formula; symmetry; case; functional; remark; result; measured
Cd5Pb3Sn2Se4Te6; C2; -; r2SCAN meta-GGA; -; formation energy -0.5 eV/atom; -
LaPtAs (110) surface; I41md, no. 109; d_slab = 7.4 Å; WC; doubtful: it includes the strain energy of another functional's geometry; surface formation energy 1.2 J m-2; -
CaMg3Nb2N6; P1, no. 1; -; r2SCAN meta-GGA; -; Mg–neighbour distance averaged over the 5 closest atoms 2.208 angstrom; -
La6BiSb3Te2; P-1, no. 2; Y(La) (next to 1 Bi, 3 Sb and 2 Te), 1 of 18 replaced; DFT (PBEsol); -; substitution energy 0.3 eV; -
delafossite silver aluminate; R-3m, no. 166; Co(Al), 1 of 16 replaced; DFT-LDA; -; "calculated widest band gap in the vicinity of the Fermi level 1.046 eV; calculated energy separation between the highest filled and lowest empty states 1.046 eV"; undoped AgAlO2 (R-3m): optical gap 3.6 eV (powder, diffuse reflectance)
Ag7Al3; P-1; (001) surface, 14.0 Å film; HSE06 hybrid DFT; -; vacuum work function 4.2 eV; -
Nb4MoCN4; P3m1, no. 156; neutral N(C), 40 atoms per supercell, pure elements as reference; r2SCAN meta-GGA; -; formation energy -1.1 eV; -
NaICl2 (10-10) surface; P63/mmc, no. 194; d_slab = 7.6 Å; HSE06 hybrid DFT; -; calculated band gap 2.7 eV; -